crystal, symmetry, case, experiment, theory, result
NbHfGe, I4/mmm, (112) surface plane, -, PBEsol, γ_surf 2.0 J/m²
ZnRh3Sm2, R-3m, (01-15) surface plane, -, r2SCAN, electron work function 3.5 eV
In9Ni13, C2/m, -, -, r2SCAN, formation energy per atom -0.1 eV/atom
Cu9BaGe4, I4/mcm, -, volume = 14.91 Å³/atom (diffraction), r2SCAN, average volume per atom 15 Å3/atom